B2 TiCu [Pm-3m], started as P4/mmm | DFT (PBEsol) (remark: doubtful: it includes the strain energy of another functional's geometry) | E − E(CuPt-type): -143.8 meV atom⁻¹
MnS2 (manganese disulfide) [Pnnm, orthorhombic] | DFT-LDA (remark: not the ground state) | net magnetization: 0.29 μB per atom
GaAl5P3As3 [Cm] | DFT (PBE) | mh* (harmonic average over directions): 0.261 m₀
Cd2 Hg1 Mg1 Te4 [Amm2, orthorhombic] | PET-MAD-S 1.6 (machine-learned potential) | atomic volume: 34.9 Å³ per atom
ordered Sn1.5Ge1.5N4 [Pm, monoclinic] | DFT (PBEsol) | distance from tin to the closest atom in its first coordination shell: 1.982 Å | maximum distance from Sn to its first-shell neighbors: 2.100 Å
ZrS2 (zirconium disulfide), nanosheet | rSCAN | electron affinity (EA): 5.94 eV
NiNb2O6 (nickel niobate) [P-1, triclinic] | r2SCAN meta-GGA (remark: doubtful: it includes the strain energy of another functional's geometry) | E_f: -2.47 eV/atom
Al1 Cd1 Ga1 Se4 [I-4, tetragonal] | DFT-LDA | computed band gap: 1.73 eV
BaAl2HfO6 [R32] | DFT-LDA | mh* (harmonic average over directions): 1.017 m₀
ZnSc2O4 spinel | DFT (PBEsol) | mh* (harmonic average over directions): 0.933 m₀ | Voigt–Reuss–Hill shear modulus: 76.96 GPa | Hill-averaged Young's modulus: 199.3 GPa | stiffness matrix element C11: 241.6 GPa | stiffness matrix element C12: 122.1 GPa
ordered K0.4Na0.6F [I4/mmm, tetragonal] | DFT (PBEsol) | computed band gap: 5.83 eV
O6 Sr2 Ti1 Zr1 [P4/mmm, tetragonal] | DFT (PBE) | computed band gap: 2.35 eV
MgGeO3 (magnesium metagermanate) [R32, rhombohedral], -1.2% biaxial strain parallel to (0001) | HSE06 hybrid DFT | computed band gap: 4.98 eV; vs lab value: unstrained MgGeO3 (Pbca): optical gap = 5.68 eV (polycrystal, 295 K, diffuse reflectance)
wurtzite Si0.5Ge0.5 [P6_3mc, hexagonal] | r2SCAN meta-GGA | energy relative to the R-3m phase: 19.73 meV atom⁻¹
Ge1 O6 Si2 [C2, monoclinic] | DFT (PBE) | electron effective mass: 0.54 m₀
CdSe5 [Pmn21] | DFT-LDA | mh* (harmonic average over directions): 0.692 m₀
Au1 Li2 Nb1 O4 [P-6m2, hexagonal] | DFT (PBE) | computed band gap: 0.00 eV
Bi1 Fe1 S3 [R3m, rhombohedral], pressure: 2 GPa | revPBE | computed band gap: 0.00 eV
ordered Pt2Ge1.5Si1.5 [P-6m2, hexagonal], +2% [11-20] uniaxial strain | DFT (PBE) | atomic volume: 17.4 Å³ per atom
NbN [Fm-3m] | WC | DOS near EF (about ±0.2 eV): 0.441 states/eV per atom | ⟨vF⟩: 8.713 10⁵ m/s
Al1 Nb2 O8 Sc1 [C222, orthorhombic] | HSE06 hybrid DFT | computed band gap: 3.20 eV
ordered In0.625Al0.375N [C2/m, monoclinic], -0.5% biaxial strain parallel to (010) | SevenNet-l3i5 (machine-learned potential) | atomic volume: 11.3 Å³ per atom
Hf3 Ru2 [P6_3/m, hexagonal] | PET-MAD-S 1.6 (machine-learned potential) (remark: without LO-TO splitting) | highest Γ-point phonon frequency: 353 cm-1
Hg1 La1 Ni1 Si1 [Cmmm, orthorhombic], +1% biaxial strain parallel to (001) | DFT (PBE) | maximum distance from Si to its first-shell neighbors: 2.511 Å | out-of-plane strain normal to (001): -1.026 %
Hf1 Se6 V1 Zr1, nanosheet, +1% in-plane biaxial strain | DFT-LDA | computed band gap: 0.00 eV
B2 RhAl [Pm-3m] | r2SCAN meta-GGA | compression modulus: 215 GPa
GaSe (gallium selenide), nanosheet, +0.8% in-plane biaxial strain | DFT (PBEsol) | lowest zone-center optical phonon frequency (negative if imaginary): 53.29 cm-1
ordered Mg0.5Zn0.5O [R3m, rhombohedral], -1.2% biaxial strain parallel to (0001) | PBE0 | computed band gap: 4.11 eV; vs lab value: Mg0.5Zn0.5O (alloy, P63mc): band gap = 4.5 eV (film)
Gd2RhGa8 [P4/mmm] | PBE+U | largest atomic spin magnetic moment: 6.910 μB
Co2 Ni1 Si6 [C2/m, monoclinic], chemically ordered, C2/m | DFT (PBE) (remark: doubtful: it includes the strain energy of another functional's geometry) | E_f: -0.44 eV/atom
W2Se3Te [P3m1] | PBE+D3(BJ) | mh* (harmonic average over directions): 0.956 m₀
Ir1 Ni1 Si2 Ti2 [P2_1/m, monoclinic] | WC | DOS near EF (about ±0.4 eV): 0.674 states/eV per atom